Simulation summary

Within r2SCAN+rVV10, C54 Si₂Ti is found to have a cell parameter a of 4.769 angstrom, a cell length b of 8.210 angstrom and a unit cell dimension c of 8.513 angstrom. When it is measured, a = 4.8, b = 8.27, c = 8.55 Å (quoted from Rosenkranz and Frommeyer, on the paper's own axes).
Within HSE06 with spin-orbit coupling, 1T-ZrS2 (P-3m1) (on the r2SCAN+rVV10 structure) is found to have a calculated electronic band gap of 1.67 eV. Experiment gives it a band gap of 1.68 eV (n-type).
Within PBE+D3, BaN₆ (P2₁/m) is found to have a V/N of 16.3 A^3/atom.
marcasite-type P₂Ru was studied in OFR2, where its E_f equals -0.66 eV atom⁻¹.
fcc Ca was studied in GGA-PBE, where its longitudinal sound speed equals 4.20 km/s, its S-wave velocity V_S equals 2.26 km/s and its θ_Debye equals 210 K. Measurements on it find a longitudinal speed of sound of 4.39 km/s, a transverse speed of sound of 2210 m/s (fcc (A1), 348 K) and a Debye temperature of 230 K (fcc, low-temperature value).
In₂Te₃ (Imm2) was studied in r²SCAN, where its E_f equals -0.45 eV atom⁻¹. Experimentally, In2Te3 (F-43m) has a formation enthalpy of -191.7 kJ/mol.
CHf₂In MAX phase was studied in vdW-DF2, where its cell parameter a equals 3.395 angstrom and its unit cell dimension c equals 15.090 angstrom. In experiments on it, a = 3.3, c = 14.73 Å (MAX phase).
Lu₅Sn₃ (P6₃/mcm) was studied in HSE06, corrected for spin-orbit coupling, where its E_f equals -0.76 eV atom⁻¹.
B1 FRb was studied in MS2, where its cell parameter a equals 5.627 angstrom. Measurements on it find a = 5.63 Å (NaCl structure, x-ray diffraction).
Cl₂Cu₃H₆MgO₆ (P3̄m1) was studied in r2SCAN+D4, where its calculated minimum direct band gap equals 1.53 eV.
Within vdW-DF-cx, B₆Ce (Pm3̄m) is found to have a V/N of 9.9 A^3/atom. Measurements on it find a volume of 10.16 Å³/atom (338 K, diffraction).
Within BLYP, hexagonal FeGe is found to have a cell parameter a of 5.045 angstrom and a unit cell dimension c of 4.145 angstrom. Measurements on it find a = 4.997 Å (hexagonal).
rutile F₂Mg (at the r2SCAN geometry) was studied in r2SCAN with independent particles and r2SCAN's gap, at long wavelengths, where its refractive index equals 1.40 and its Δn equals 0.0137. Experiment gives F2Mg (P42/mnm) a refractive index of 1.39 (at 633 nm) and a size of the birefringence of 0.012 (single crystal, at 589.3 nm).
Within BEEF-vdW, Cs₂F₆Hf (P3̄m1) is found to have a calculated electronic band gap of 7.21 eV.
Within evGW0, Li₂O₆TeW (P2₁/c) (at the r2SCAN geometry) is found to have a calculated minimum direct band gap of 6.08 eV.
Al₂Mg₃O₁₂Si₃ garnet was studied in PBEsol, harmonic, on the crystal relaxed again in that (remark: without LO-TO splitting), where its highest optical phonon frequency at Γ equals 1038 cm^-1.
Within r2SCAN0, monoclinic O₂W (remark: in its own antiferromagnetic order) is found to have a magnetization M of 0.00 μB per atom.
zinc-blende GaP (F4̄3m) (at the r2SCAN geometry) was studied in r2SCANh, where its calculated minimum direct band gap equals 2.90 eV. As measured, it has a smallest direct gap of 2.9 eV (300 K).
Within HISS, KP₃Si₂ (C2/c) (at the r2SCAN geometry) is found to have a calculated electronic band gap of 2.00 eV.
fcc Pt was studied in SCAN, where its V/N equals 15.0 A^3/atom. Measurements on it find a volume of 15.09 Å³/atom (diffraction).
BBe₄ (P4/nmm) was studied in LAK, where its E_f equals 0.01 eV atom⁻¹. Measurements on BBe4 (P4/nmm) find a formation enthalpy of -0.163 eV/atom (298 K).
Within vdW-DF-cx, wolframite-type FeO₄W is found to have a cell parameter a of 4.652 angstrom, a cell length b of 5.665 angstrom, a unit cell dimension c of 4.931 angstrom and a lattice parameter β of 89.30 °. Experimentally, it has a = 4.725, b = 5.696, c = 4.95 Å (neutron powder diffraction, on the paper's own axes).
SrCu2O2 (I41/amd) was studied in BEEF-vdW, where its V/N equals 15.6 A^3/atom.
paraelectric ISSb (Pnma) was studied in r2SCANh (remark: of the electrons alone, at long wavelengths), where its refractive index equals 2.79 and its Δn equals 0.993. Experiment gives ISSb (phase not stated) a refractive index of 3.8 (single crystal, greatest principal value, typical value).
cubic BH₄Rb (F4̄3m) was studied in r²SCAN, where its cohesive energy E_coh equals 3.16 eV atom⁻¹.
Within revTPSS, alamosite (O₃PbSi) is found to have an E_f of -2.18 eV atom⁻¹. In experiments on it, the formation enthalpy is -273.83 kcal/mol, or -2.3749 eV/atom (alamosite).
Mo2C (Pbcn) was studied in optB86b-vdW, where its E_f equals -0.17 eV atom⁻¹. As measured, it has a formation enthalpy of -52.3 kJ/mol (orthorhombic, 298 K).
Within r2SCAN+rVV10, ordered Ba₀.₉Sr₀.₁TiO₃ (P4) is found to have an E_f of -3.49 eV atom⁻¹.
Ba₃MgO₉Ta₂ (P3̄m1) was studied in r²SCAN, where its high-frequency relative permittivity equals 4.23.
YAg (Pm-3m) was studied in r2SCAN+D3, where its V/N equals 23.3 A^3/atom. As measured, YAg (Pm-3m) has a volume of 23.52 Å³/atom (diffraction).
Within RPBE, HLi (Fm3̄m) is found to have a B_0 of 34 GPa. In the lab, HLi (Fm-3m) shows a bulk modulus of 32.35 GPa (from measured elastic constants).
Li₂SO₄·H₂O (P2₁) was studied in HSEsol, where its calculated minimum direct band gap equals 7.71 eV.